Computed values

| Compound | Symmetry | Case | Theory | Remark | Result | lab value |
|---|---|---|---|---|---|---|
| tetragonal MoNb | P4/mmm | - | PET-OMat-S (machine-learned potential) | - | volume 17.3 Å³/atom | - |
| tetragonal Sr₂ScTaO₆ | P4/mmm | - | PBE | doubtful | mean electron effective mass 0.45 m_e | - |
| rhombohedral Mg₂SnSiO₆ | R3 | -1.5% biaxial strain parallel to (0001) | PBE | without LO-TO splitting | highest zone-center phonon frequency 694 cm-1 | - |
| tetragonal LaScN₂ | P4/mmm | lattice parameters set to LaLuN₂ values | r2SCAN | doubtful | density of states within about 0.2 eV of the Fermi level 0.049 states/eV per atom | - |
| tetragonal PFeO₃ | P4mm | under an applied pressure of 5 GPa | SCAN | - | largest spin moment on one atom 3.913 μB | - |
| trigonal Al₄As₃Bi | P3m1 | - | SevenNet-l3i5+D3(BJ) (machine-learned potential) | - | elastic constant C44 19.05 GPa; Poisson's ratio (Hill average) 0.332; longitudinal speed of sound in a polycrystal 4.468 km/s; transverse speed of sound in a polycrystal 2.242 km/s; elastic Debye temperature 256.5 K | - |
| GaNbO4 | Cmmm | +1.5% biaxial strain in the (001) plane, other dimensions held | PBE | - | mean distance to the nearest neighbour 2.003 Å; shortest distance from O to its first shell of neighbours 2.001 Å; longest distance from O to its first shell of neighbours 2.148 Å | - |
| trigonal Hg₂SSe | P3m1 | -2.4% biaxial strain parallel to (0001) | PBE | - | strain normal to the (0001) plane 2.016 % | - |
| rhombohedral In₈P₇As | R3 | -1.2% strain applied along the [0001] axis | PET-MAD-S 1.6 (machine-learned potential) | - | energy relative to the unstrained cell 0.958 meV/atom; uniaxial stress, positive in tension -1.075 GPa | - |
| rhombohedral SrZnSeTe | R3m | - | PBE | - | formation energy -1.03 eV/atom | - |
| trigonal Ge₅C₇ | P3m1 | - | MACE-MPA-0 (machine-learned potential) | without LO-TO splitting | highest zone-center phonon frequency 1009 cm-1 | - |
| NbW | Pm-3m | - | PET-OMat-S (machine-learned potential) | - | volume 17.1 Å³/atom | - |
| Li3Mn4FeO8 | P-1 | - | PBE+U | - | net magnetic moment 0.22 μB/atom | - |
| NbZrMo2Si8 | Amm2 | - | MACE-MPA-0 (machine-learned potential) | doubtful: it relaxed to a cell whose proportions differ from the given one's by over 8% | shear modulus (Hill average) 58.17 GPa; Young's modulus (Hill average) 156.9 GPa; Poisson's ratio (Hill average) 0.348; longitudinal speed of sound in a polycrystal 6.705 km/s; transverse speed of sound in a polycrystal 3.235 km/s; elastic Debye temperature 439.4 K | - |
| trigonal Ga₄TeSe₃ | P3m1 | +2.4% strain along [112̄0], no Poisson relaxation | PBE+rVV10L | doubtful: the gap is so narrow that the bands may be inverted | mean electron effective mass 0.06 m_e | - |
| monoclinic Sr₂VOF₆ | Cc | - | PBE+U | - | formation energy -3.68 eV/atom | - |
| tetragonal Ba₂BiNbO₆ | P4/mmm | under an applied pressure of 1.5 GPa | PBE | - | density of states within about 0.2 eV of the Fermi level 0.119 states/eV per atom | - |
| monoclinic TaNbAl₆ | C2/m | under an applied pressure of 2 GPa | LDA | - | volume 15.0 Å³/atom | - |
| InSe (indium monoselenide) | - | two-dimensional structure, +2% equibiaxial in-plane strain | PET-OMat-S (machine-learned potential) | - | lowest optical phonon at the zone centre (negative if imaginary) 61.76 cm⁻¹ | - |
| galena (lead sulfide) | Fm3̄m | - | LDA | without LO-TO splitting | highest zone-center phonon frequency 80 cm-1 | highest zone-centre phonon = 65 cm⁻¹ (at 300 K) |
| orthorhombic TaW₂MoS₈ | Pmm2 | -3% strain applied along the [100] axis | r2SCAN+rVV10 | - | lattice constant a 3.121 Å; lattice constant b 12.35 Å; lattice constant c 5.615 Å; density 6.912 g/cm³; mean distance to the nearest neighbour 2.404 Å; shortest distance from W to its first shell of neighbours 2.400 Å | - |
| orthorhombic RbKAl₂F₈ | Cmmm | - | PBEsol | - | volume 13.5 Å³/atom | - |
| GeSiO4 | C2 | - | PBEsol | doubtful | hole mass (harmonic mean over directions) 4.481 m_e | - |
| tetragonal MgCuBiBr | P4/mmm | - | LDA | - | density of states within about 0.2 eV of the Fermi level 0.517 states/eV per atom; mean Fermi velocity 5.206 10⁵ m/s | - |